Computed values

Au5CuSn6 (P-3m1); DFT (PBE); volume: 22.9 Å³/atom
calcite-type FeBO3, +1.6% [0001] uniaxial strain; DFT-LDA (remark: not the ground state); total magnetic moment per atom: 0.98 μ_B/atom
wurtzite ZnSe (P63mc, hexagonal), ε_biax = +1.5% in the (0001) plane; DFT (PBEsol); strain component in the direction normal to (0001): -0.890 %
cubic MgLi (Pm-3m, cubic), in the MgAg lattice; DFT (PBEsol); mean NN distance: 2.843 Å; ⟨d⟩ from the Li site to its 8 NNs: 2.843 Å
rhombohedral Ga6AlP2As5 (R3m, rhombohedral), +2% [0001] uniaxial strain; r2SCAN meta-GGA; volume: 22.3 Å³/atom
Co2SiO4 (Fd-3m), -3% biaxial strain in the (001) plane; rigid-ion Morse (force field); volume: 9.4 Å³/atom [measured: unstrained Co2SiO4 (Pnma): volume 10.56 Å³/atom (300 K, diffraction)]
hexagonal CdTe (P63/mmc, hexagonal); DFT (PBE); D_calc: 5.682 g/cm³; mean NN distance: 2.850 Å; lattice parameter a: 4.936 Å; lattice parameter c: 6.648 Å; minimum nearest-neighbour distance for Cd: 2.850 Å [measured: CdTe (cubic, F-43m): density 5.86 g/cm³]
cotunnite (PbCl2), ε_biax = +1.5% in the (010) plane; r2SCAN meta-GGA; calculated lowest direct bandgap: 4.431 eV [measured: unstrained PbCl2 (orthorhombic, Pnma): band gap 4.88 eV (298 K)]